Calculated properties

At the PBEsol+D3 level, beta-cristobalite-type germanium dioxide (space group I4̄2d, #122) shows a calculated E_gap of 3.48 eV. Measurements on GeO2 (rutile, P42/mnm) find a band gap of 4.68 eV (10 K, optical absorption).
At the HSE level, TaLaBa₂O₆ (space group C2/m, #12) (-2% biaxial strain in the (001) plane) shows a calculated E_gap of 5.01 eV.
According to r2SCAN0, BeO (beryllium oxide) (space group P4₂/mnm, #136) has a calculated E_gap of 10.35 eV. Experiment gives BeO (wurtzite, P63mc) a band gap of 10.6 eV.
According to HSE03, ZnSr₂Ge₃ (space group Cm, #8) has a calculated E_gap of 0.00 eV.
According to TM, MgAl2O4 (space group Cmcm) (-0.5% uniaxial strain along [001]) has a calculated E_gap of 5.35 eV.
According to DD-PBE0, ordered AlP₀.₂Sb₀.₈ (space group I4̄, #82) (+1.2% biaxial strain in the (001) plane) has a calculated E_gap of 1.55 eV.
At the SCAN+rVV10 level, ZrCu5 (space group F-43m) shows a calculated E_gap of 0.00 eV.
According to LDA, HgMgZnS3 (space group Cm) has a calculated E_gap of 0.72 eV.
According to v2-sregTM, AlGaZr (space group Pmma, #51) has a calculated E_gap of 0.00 eV.
At the HSE level, HgSr₂O₂Br₂ (space group C2/m, #12) shows a calculated E_gap of 4.59 eV.
At the mTASK level, cotunnite (lead chloride) (at 8 GPa) shows a calculated E_gap of 5.25 eV. Experimentally, PbCl2 (orthorhombic, Pnma) at ambient pressure has a band gap of 4.88 eV (298 K).
According to r²SCAN, Zr₂HfO₃ (space group P6̄2c, #190) has a calculated E_gap of 0.00 eV.
At the HSE level, Hg₃Se₂Te (space group Pmm2, #25) shows a calculated E_gap of 0.00 eV.
According to DD-RSH-CAM, RhAsS (space group P2₁3, #198) has a calculated E_gap of 1.83 eV. When RhAsS (phase not stated) is measured, the band gap is 1.2 eV.
At the DD-PBE0 level, ordered LiIn₀.₅Al₀.₅Se₂ (space group I4̄, #82) shows a calculated E_gap of 3.53 eV.
According to HSE, Al₄GaN₂P₃ (space group I4̄m2, #119) has a calculated E_gap of 0.58 eV.
According to GGA-PBEsol, BeTe (space group F-43m) has a calculated E_gap of 1.83 eV. When it is measured, the band gap is 2.8 eV (zinc blende, 300 K, indirect, optical reflection).
According to HSE, Fe2Pd7 (space group Fmmm) has a calculated E_gap of 0.00 eV.
According to evGW0@r2SCAN, GaAl2Sb3 (space group C2221) has a calculated E_gap of 1.52 eV.
At the PBEsol+DMFT level, geikielite (magnesium titanate) shows a calculated E_gap of 4.77 eV. Experiment gives it a band gap of 3.7 eV (298 K).
At the r2SCAN+D3(BJ)-ATM level, ordered LiAlS₁.₅Se₀.₅ (space group C2, #5) shows a calculated E_gap of 3.81 eV.
At the PBEsol+DMFT level, SnV₂ (space group I4/mmm, #139) (+2% biaxial strain in the (100) plane, other dimensions held) shows a calculated E_gap of 0.00 eV.
According to HSE, Ga₂In₂N₃Sb (space group Pm, #6) has a calculated E_gap of 0.00 eV.
At the HSEsol level, NaLiCdO2 (space group C2/m) (+0.75% biaxial strain in the (001) plane) shows a calculated E_gap of 2.43 eV.